compound  symmetry  system  theory  volume [Å³/atom]  lab value
orthorhombic ordered Hf0.75Ti0.25N  Cmmm, orthorhombic  -  MACE-MPA-0 (machine-learned potential)  11.2  -
tetragonal CuPN2  I-42d, tetragonal  -  PET-OMat-S+D3(BJ) (machine-learned potential)  9.5  -
tetragonal VAu  P4/nmm, tetragonal  -  PET-OMat-S (machine-learned potential)  15.7  -
antiperovskite tetramanganese nitride  Pm-3m, cubic  uniaxial strain ∥ [001]: +1%  r2SCAN+rVV10  12.6  unstrained Mn4N (Pm-3m): volume 11.57 Å³/atom (diffraction)
tetragonal CuAg  P4/nmm, tetragonal  -  DFT-PBEsol  14.0  -
trigonal Ti6N  P-31m, trigonal  -  DFT-PBEsol  15.0  -
TiWSi  P4/nmm  -  PET-OMat-S (machine-learned potential)  15.9  -
Mg2AsN3  Cmc21  -  DFT-PBEsol  12.0  -